- Cd1 Mg1 O3 Zn1 [No. 1], P1 configuration, 69% heteroatomic pairs: SCAN (remark: doubtful: it includes the strain energy of another functional's geometry) relative energy vs. the Cm ordering with 50% heteroatomic pairs -21.23 meV atom⁻¹
- CsLiTa2O6 [Fm-3m]: PBEsol volume per atom 13.0 Å3/atom
- Ge1 Hf1 O4 [No. 30]: PBE E$_{f}$ -2.53 eV/atom
- Ge2ZnO3 [P4mm]: LDA volume per atom 13.5 Å3/atom
- Ba1 I2 Na4 S2 [No. 123]: PBEsol lowest optical-branch frequency at the BZ center (negative for an imaginary mode) 13.80 cm⁻¹, direction-averaged optical dielectric constant 3.552, polarization-averaged long-wavelength refractive index 1.885
- antiperovskite Sc$_{3}$InN [No. 221], (001) biaxial strain, ε = -0.5%: PBE D(E) averaged from about 0.2 eV below to about 0.2 eV above E$_{F}$ 0.490 states/eV per atom, strain energy per atom 0.673 meV atom⁻¹, average in-plane normal stress (+ tensile, − compressive) -1.214 GPa
- Ca1 Pb3 [No. 221]: SCAN (remark: doubtful: the k-mesh, or the interpolation on it, may be too coarse) D(E) averaged from about 0.2 eV below to about 0.2 eV above E$_{F}$ 0.449 states/eV per atom, Fermi-surface average of v$_{F}$ 4.883 10⁵ m/s
- GeSi4 [R-3m]: PBE+SOC (remark: doubtful: it includes the strain energy of another functional's geometry) E$_{f}$ 0.02 eV/atom
- CaPtGa [Pnma], +2% uniaxial strain along [100]: r2SCAN volume per atom 19.9 Å3/atom [observed: unstrained CaPtGa (Pnma): volume = 20.14 Å³/atom (diffraction)]
- ordered AlP$_{0.5}$As$_{0.5}$ [No. 156], under uniaxial strain of +3% in the [0001] direction: LDA ε(0) 11.1
- ordered In$_{0.5}$Ga$_{0.5}$N [No. 156]: PBE0@PBE computed bandgap energy 2.00 eV [observed: In0.5Ga0.5N (alloy, wurtzite, P63mc): band gap = 1.75 eV (film, 295 K, optical absorption)]
- Cl6 K1 Nb1 [No. 216]: MS2 (remark: doubtful) effective mass of electrons 1.66 m₀
- Co1 Ru1 [No. 63]: optB88-vdW computed bandgap energy 0.00 eV
- S4 Se4 Sn3 Zr1 [No. 164]: rev-vdW-DF2 effective mass of electrons 0.43 m₀
- Cu1 Zn1 [No. 166]: PBE+D3 volume per atom 12.4 Å3/atom [observed: Cu1 Zn1 (Pm-3m): volume = 12.77 Å³/atom (diffraction)]
- B2 Cd1 Co1 [No. 38], external pressure of 5 GPa: LDA computed bandgap energy 0.00 eV
- BaCaW2O8 [I-4]: PBE volume per atom 15.5 Å3/atom
- ordered Cd$_{0.125}$Mg$_{0.875}$ [No. 187]: PBEsol volume per atom 21.9 Å3/atom
- Mo1 O9 Re2 [No. 123]: LDA E$_{f}$ -2.06 eV/atom
- Si11 Sn1 [No. 8]: GFN1-xTB (tight binding) (remark: doubtful) effective mass of electrons 0.40 m₀
- ordered Hf$_{0.5}$Ti$_{0.5}$N [No. 59]: PET-OMat-S (machine-learned potential) (remark: without LO-TO splitting) highest-frequency Γ mode without LO–TO splitting 654 cm⁻¹
- ordered Zr$_{0.5}$Ti$_{0.5}$O$_{2}$ [No. 65], (001) biaxial strain, ε = +1%: r2SCAN computed bandgap energy 2.42 eV [observed: unstrained Zr0.5Ti0.5O2 (alloy, Pbcn): band gap = 3.65 eV (diffuse reflectance at room temperature)]
- Hf3 N8 Si3 [No. 174]: PBE E$_{f}$ -1.29 eV/atom
- ordered Hf$_{0.25}$Zr$_{0.25}$Ti$_{0.5}$GeSi [No. 5], under uniaxial strain of +1.2% in the [100] direction: PBE computed bandgap energy 0.00 eV
- C2 Mo3 Si1 [No. 194]: SevenNet-l3i5 (machine-learned potential) E$_{f}$ -0.12 eV/atom
- ordered Ga$_{0.5}$Al$_{0.5}$BN$_{2}$ [No. 38], under uniaxial strain of +2% in the [100] direction: LDA (remark: doubtful) effective mass of electrons 0.66 m₀
- ordered In$_{0.5}$Ga$_{0.5}$P$_{0.5}$As$_{0.5}$ [No. 25], under uniaxial strain of +1.2% in the [010] direction: PBE lowest optical-branch frequency at the BZ center (negative for an imaginary mode) 62.98 cm⁻¹
- Al2 In1 N3 [No. 9]: PBEsol effective mass of electrons 0.23 m₀
- C1 Cd2 Co6 N1 [No. 123]: PBE E$_{f}$ 0.07 eV/atom
- As1 F6 Rb1 [No. 148], under uniaxial strain of -2.4% in the [0001] direction: PBE cell parameter a 5.705 Å, mass density 3.195 g/cm³, ⟨d$_{NN}$⟩ 1.926 Å, shortest center-to-vertex distance in the Rb coordination polyhedron 2.974 Å, longest Rb–neighbour distance in the first coordination sphere 2.974 Å
- In3 Sn1 [No. 65], (010) biaxial strain, ε = -0.75%: PET-OMAD-S (machine-learned potential) (remark: doubtful: it relaxed to a cell whose proportions differ from the given one's by over 8%) volume per atom 25.8 Å3/atom
- ordered Hf$_{0.75}$Zr$_{0.25}$O$_{2}$ [No. 115], (100) biaxial strain, ε = +1.5%: PBE0@PBE computed bandgap energy 7.09 eV